Compound; Symmetry; System; experimental value; Functional; Remark; Result
Ag2TeS3; Cc; Se substituting for S (site 3 of 3), 16.7% Se; -; HSE06; -; "a 6.920 Å; lattice parameter b 11.76 Å; lattice constant c 8.080 Å; average of the 4 shortest interatomic distances from the doping site 2.673 Å; relative variation of the volume per atom 2.306 %"
LaCo2SiP; I4mm; -; -; GGA-PBEsol; -; "a 3.929 Å; lattice constant c 9.835 Å; ρ_calc 6.910 g/cm^3; nearest-neighbor distance averaged over all atoms 2.413 Å; min. internuclear distance 2.239 Å"
Si2GeSn; Pmm2; B_Si center (next to 2 Ge and 2 Si), 12.5% B doping, +1.5% biaxial strain in the (001) plane ({001} in the parent tetragonal cell); -; GGA-PBEsol; -; "a 4.117 Å; lattice parameter b 4.142 Å; lattice constant c 5.553 Å; average of the 4 shortest interatomic distances from the doping site 2.190 Å; relative variation of the volume per atom -2.731 %"
K2Pb2AsSb; P3m1; Ge_Sb center, 1/4 substitution; -; r²SCAN; -; "a 4.412 Å; lattice constant c 12.53 Å; average of the 3 shortest interatomic distances from the doping site 2.813 Å; relative variation of the volume per atom -1.769 %"
GeSe2; C2/m; I substituting for Se, 1 in 24; -; r²SCAN+D3(BJ); -; "a 11.10 Å; lattice parameter b 6.158 Å; lattice constant c 6.205 Å; average of the 2 shortest interatomic distances from the doping site 2.753 Å; relative variation of the volume per atom 0.820 %"
intermetallic Zr6CoGa2; P-62m; Ta_Zr center (14-fold site), 16.7% Ta doping; -; r²SCAN; -; "a 7.726 Å; lattice constant c 3.345 Å; average of the 2 shortest interatomic distances from the doping site 2.486 Å; relative variation of the volume per atom -2.943 %"
RuRh4Pt4; -; (100) film, about 8 Å thick (on the ordered crystal's own axes); -; GGA-PBEsol; -; "a 3.828 Å; lattice parameter b 8.158 Å; nearest-neighbor distance averaged over all atoms 2.600 Å; z_max − z_min of the atomic positions 6.552 Å"
chalcopyrite AgGaTe2; -; -; a = 6.3 Å (chalcopyrite, 300 K); r²SCAN; -; "a 6.362 Å; lattice constant c 12.12 Å"
trigonal Li2ZrF6; -; -; a = 4.98, c = 4.66 Å (diffraction); r²SCAN; -; "a 4.951 Å; lattice constant c 4.641 Å; ρ_calc 3.692 g/cm^3; nearest-neighbor distance averaged over all atoms 2.007 Å; min. internuclear distance 2.005 Å"
InAl5P4Sb2; P1; Si_P center (site 2 of 4), 1/12 substitution; -; r²SCAN; -; "a 4.005 Å; lattice parameter b 8.212 Å; lattice constant c 9.242 Å; average of the 4 shortest interatomic distances from the doping site 2.447 Å; relative variation of the volume per atom 0.422 %"
Ba3Sc2Cu2O5S2; I4/mmm; Pd substituting for Cu, 1 in 4; -; r²SCAN; -; "a 4.144 Å; lattice constant c 27.37 Å; average of the 4 shortest interatomic distances from the doping site 2.537 Å; relative variation of the volume per atom 0.795 %"
Ti2SiMoC4; P3m1; -; -; r²SCAN; -; "a 3.235 Å; lattice constant c 10.88 Å"
indium telluride (In3Te4); R-3m; Sc_In center (site 1 of 2), 16.7% Sc doping; -; r²SCAN+rVV10; -; "a 4.243 Å; lattice constant c 41.66 Å; average of the 6 shortest interatomic distances from the doping site 2.962 Å; relative variation of the volume per atom -0.253 %"
scandium bismuth aluminum oxide (ScBi2AlO6); P21/c; Si_Bi center, 1/8 substitution; -; r²SCAN; -; "a 5.508 Å; lattice parameter b 5.672 Å; lattice constant c 9.736 Å; average of the 8 shortest interatomic distances from the doping site 2.268 Å; relative variation of the volume per atom 2.838 %"
InGa3PSb3; P1; -; -; r²SCAN; -; "a 4.285 Å; lattice parameter b 7.432 Å; lattice constant c 7.470 Å"
intermetallic CoFe; P-3m1; -; -; r²SCAN; -; "a 4.007 Å; lattice constant c 9.826 Å"
tetragonal AgGaS2; -; Se_Ag center, 1/8 substitution; -; r²SCAN; -; "a 5.819 Å; lattice constant c 10.25 Å; average of the 4 shortest interatomic distances from the doping site 2.791 Å; relative variation of the volume per atom 0.818 %"
LaRhNiSi2; I-4m2; Al substituting for Ni, 1 in 5; -; r²SCAN; -; "a 4.116 Å; lattice constant c 10.15 Å; average of the 4 shortest interatomic distances from the doping site 2.522 Å; relative variation of the volume per atom 1.037 %"
SrLaRu2Ge2; P4mm; Hf substituting for La, 1 in 4; -; r²SCAN; -; "a 4.318 Å; lattice constant c 7.189 Å; average of the 9 shortest interatomic distances from the doping site 2.857 Å; relative variation of the volume per atom -1.703 %"
Sn2As2Te5; P-3m1; P_As center, 7.14% P doping; -; r²SCAN+rVV10; doubtful: the k-mesh, or the interpolation on it, may be too coarse; "a 4.240 Å; lattice constant c 16.81 Å; relative variation of the volume per atom -1.880 %"
intermetallic Fe6Co3PtNi2; P4/mmm; -; -; GGA-PBEsol; -; "a 2.646 Å; lattice constant c 19.51 Å"
SnSiGe2; P3m1; Bi substituting for Ge (site 2 of 8), 1 in 24; -; r²SCAN; -; "a 4.130 Å; lattice constant c 27.44 Å; average of the 4 shortest interatomic distances from the doping site 2.862 Å; relative variation of the volume per atom 1.723 %"
β1-K2UF6; -; Ca_K center, 25% Ca doping; -; GGA-PBEsol; -; "a 6.379 Å; lattice constant c 3.687 Å; average of the 9 shortest interatomic distances from the doping site 2.483 Å; relative variation of the volume per atom -4.906 %"
intermetallic Ba2IrNiZn6; R-3m; -; -; r²SCAN; -; "a 6.658 Å; lattice constant c 16.79 Å; ρ_calc 7.094 g/cm^3; nearest-neighbor distance averaged over all atoms 2.566 Å; min. internuclear distance 2.354 Å"